Zr2CTe2 (#139) / GGA-PBE (remark: doubtful: it includes the strain energy of another functional's geometry) / heat of formation -0.56 eV per atom
sodium arsenide (NaAs2) (#227) / GGA-PBEsol (remark: doubtful) / electronic density of states near the Fermi level (within about 0.2 eV) 0.276 states/eV per atom
Al2B4N5P (Amm2) / PBE+D3(BJ) / a 6.378 Å / lattice parameter b 8.104 Å / lattice parameter c 5.867 Å / ρ_calc 2.171 g/cm³ / mean nearest-neighbour distance 1.484 Å
4H-gallium selenide, +1.5% biaxial strain in the (0001) plane / MACE-MPA-0+D3(BJ) (machine-learned potential) / volume 25.2 Å³/atom; vs measured: unstrained GaSe (P63mc): volume = 24.41 Å³/atom (diffraction)